Computed values

trigonal ZnSiCl6 (#147) | PET-MAD-S 1.6 (machine-learned potential) | cell volume per atom 23.0 Å3/atom
marcasite-type OsP2 (#58), -0.8% uniaxial strain along [010] | r²SCAN | theoretical band gap Eg 0.89 eV; vs observed: OsP2 (Pnnm): optical gap 1.2 eV (at 300 K, by optical reflectance, on a polycrystal)
orthorhombic ordered Cd0.5Hg0.5Te (#26), +3.6% uniaxial strain along [100], other dimensions held | r²SCAN | mean nearest-neighbor separation 2.866 Å | distance from cadmium to the closest atom in its first coordination shell 2.865 Å | largest Cd–ligand distance in the first coordination shell 2.883 Å
cubic ordered Sn0.5Si0.5O2 (#216) | SevenNet-0 (machine-learned potential) | cell volume per atom 22.8 Å3/atom
monoclinic LiTaO3 (#15) | PBE | cell volume per atom 12.4 Å3/atom; vs observed: LiTaO3 (R3c): volume 10.56 Å³/atom (diffraction)
Cu2ScGaO4 (P-3m1) | LDA | bulk modulus 167 GPa
tetragonal ordered Sn0.1Si0.9 (#82), on the lattice of GeSi9 | GFN1-xTB (tight binding) | wavenumber of the lowest-lying optical phonon at the Brillouin zone centre (negative if imaginary) 95.81 cm-1
orthorhombic AlC2N (#17) | SevenNet-0 (machine-learned potential) | cell volume per atom 8.2 Å3/atom